DFT results

fluorite-type PtGa<sub>2</sub> in Fm-3m, neutral interstitial Pt (Pt<sub>i</sub>), 24-atom simulation cell, Pt-rich chemical potentials by DFT-PBE (remark: doubtful) -> defect formation energy -0.35 eV
WMoS<sub>2</sub>Se<sub>2</sub> in P3m1, P on the Se site (P<sub>Se</sub>) (site 1 of 4), 1 in every 16 substituted by PBE+D3(BJ) -> cell length a 3.215 Å, unit cell dimension c 24.66 Å, mean distance between the dopant and its 3 nearest neighbours 2.421 Å, relative change in volume per atom -0.752 %
TiGeO<sub>4</sub> in Cmmm by DFT-PBEsol -> bulk modulus B<sub>0</sub> 227 GPa
AlP in Imm2, S on the P site (S<sub>P</sub>), +0.8% biaxial strain in the (110) plane, 1/16 doping by DFT-PBE -> cell length a 3.857 Å, cell parameter along the b axis 3.924 Å, unit cell dimension c 5.550 Å, mean distance between the dopant and its 4 nearest neighbours 2.470 Å, relative change in volume per atom -0.469 %
Hf2ZrTiSi4 in Pm, neutral Hf vacancy (site 1 of 2), 32-atom cell, from the pure elements by DFT (r2SCAN) (remark: doubtful: it includes the strain energy of another functional's geometry) -> defect formation energy 3.70 eV
chalcopyrite AgAlS<sub>2</sub>, neutral Ag on the Al site (Ag<sub>Al</sub>), 32 atoms/cell by DFT-PBEsol -> M<sub>tot</sub> per cell 0.008 μB, maximum local spin moment 0.001 μB
Cd<sub>3</sub>ZnTeS<sub>3</sub> in R3m by Stillinger-Weber (force field) -> atomic volume 25.6 Å^3/atom
B1 PbTe, neutral Pb vacancy defect (Vac<sub>Pb</sub>), 32-atom simulation cell, Te-rich chemical potentials by DFT (LDA) -> defect formation energy 1.32 eV
Ga<sub>2</sub>PAs(100) slab in Pmn2<sub>1</sub>, thickness t = 3.9 Å by DFT-PBE -> theoretical minimum direct band gap 1.865 eV; vs experiment: GaP0.5As0.5 (alloy, F-43m): smallest direct gap 2.04 eV (polycrystal, 1e+17 carriers per cm³, 300 K, electroreflectance)
Ca<sub>2</sub>Cd<sub>6</sub>SiGe in P4mm by PET-MAD-S 1.6 (machine-learned potential) -> bulk modulus B<sub>0</sub> 51 GPa
baddeleyite-type TiO<sub>2</sub>(001) slab in P2<sub>1</sub>/c, thickness t = 10.0 Å by WC -> ionization energy 7.55 eV; vs experiment: TiO2 (P42/mnm): ionisation energy 7.36 eV (single crystal, (001) face, photoelectron spectroscopy)
Li<sub>2</sub>BiAsO<sub>6</sub> in R3 by mBJ -> theoretical E<sub>gap</sub> (HOMO-LUMO) 2.674 eV
MoAs2 in I4/mmm by RPBE -> theoretical energy gap 0.00 eV; vs experiment: MoAs2 (C2/m): band gap 0 eV (a metal, no gap)
InTe in R3m, isolated sheet, layer number N = 1 by PBE+D3(BJ) -> ionization energy 5.46 eV
InGaSeTe in R3m, isolated sheet, 2 ML by PBE+D3(BJ) -> cleaving energy 0.32 J/m2
InN(11-20) slab, thickness t = 5.3 Å by DFT-PBE -> conduction band minimum below the vacuum level 4.82 eV; vs experiment: InN (P63mc): electron affinity 5.8 eV
CuCr<sub>2</sub>S<sub>4</sub> in I4<sub>1</sub>/amd, neutral Cr vacancy defect (Vac<sub>Cr</sub>), 28 atoms/cell by DFT-PBE -> density of states N(E) averaged over approximately E<sub>F</sub> ± 0.4 eV 0.480 states/eV per atom, electron spin polarization in an energy window around E<sub>F</sub> 68.69 %, M<sub>tot</sub> per cell 14.51 μB, maximum local spin moment 2.451 μB
MgZnSnGeO6 in R3 by DFT-PBEsol -> effective mass of electrons 0.25 mₑ
RuPdSi4 in R-3m, (11-20) surface, 6.1 Å film by DFT-PBE -> surface energy γ 1.14 J/m2
Ge<sub>3</sub>Si<sub>3</sub>N<sub>8</sub> in Pm, Ga on the Ge site (Ga<sub>Ge</sub>) (site 3 of 3), 1 in every 6 substituted by PBE+D3 (remark: doubtful: it includes the strain energy of another functional's geometry) -> substitutional energy 0.93 eV
W3AlC2 in P63/mmc, Cr substituting for W (3-fold site), 16.7% Cr by DFT-PBEsol -> density of states N(E) averaged over approximately E<sub>F</sub> ± 0.4 eV 0.669 states/eV per atom
TiSiN<sub>2</sub>O in Cm by SevenNet-0 (machine-learned potential) -> arithmetic mean of the Voigt and Reuss shear moduli 58.31 GPa, Young's modulus (Voigt–Reuss–Hill average) 150.8 GPa, maximum zone-centre vibrational frequency of the computational cell 997.1 cm^-1, isotropic Poisson ratio (VRH) 0.293, isotropic aggregate V<sub>P</sub> 8.189 km/s, isotropic aggregate V<sub>S</sub> 4.431 km/s
LaB<sub>6</sub> in Pm-3m by vdW-DF-cx -> density of states N(E) averaged over approximately E<sub>F</sub> ± 0.4 eV 0.132 states/eV per atom
Al<sub>6</sub>P<sub>2</sub>As<sub>3</sub>Sb in Cm by DFT (r2SCAN) -> directionally averaged hole effective mass (harmonic mean) 0.330 mₑ
ZrSSe in P-3m1, isolated sheet, 3 ML by rev-vdW-DF2 -> ionization energy 5.95 eV
B2 HfRu in Pm-3m, (110) surface, 9.1 Å film by vdW-DF-cx -> theoretical energy gap 0.00 eV
Ba<sub>2</sub>Mn<sub>2</sub>OSe<sub>2</sub>F<sub>2</sub>(100) slab in I4/mmm, thickness t = 8.5 Å by DFT-PBEsol -> surface energy γ 0.65 J/m2
Ta2AsP in Imm2 by DFT-PBEsol -> lowest zone-center optical phonon frequency (negative if imaginary) 130.9 cm^-1
Ge<sub>5</sub>C in I-4m2 by DFT-PBE -> density of states N(E) averaged over approximately E<sub>F</sub> ± 0.4 eV 0.118 states/eV per atom
C15 YAl<sub>2</sub>, Ge on the Al site (Ge<sub>Al</sub>), 1 in every 16 substituted by DFT (r2SCAN) -> cell length a 7.837 Å, mean distance between the dopant and its 6 nearest neighbours 2.813 Å, relative change in volume per atom -0.494 %
ScTiB4 in Immm by DFT-PBE -> crystal density 4.061 g/cm³, mean nearest-neighbor separation 2.002 Å, cell length a 3.083 Å, cell parameter along the b axis 5.347 Å, unit cell dimension c 6.751 Å, mean separation ⟨d⟩ between titanium and its 12 closest neighbors 2.452 Å
chalcopyrite CuInS2 in I-42d, (110) surface, 7.8 Å film by DFT-PBE -> theoretical minimum direct band gap 0.758 eV; vs experiment: bulk CuInS2 (I-42d): band gap 1.5 eV (optical absorption and thermoreflectance)